Benchmark for Tm2Te5O13 (P-1)

Volume: calculated: r2SCAN+rVV10 14.67 Å³/atom | experiment: 15.09 Å³/atom (diffraction)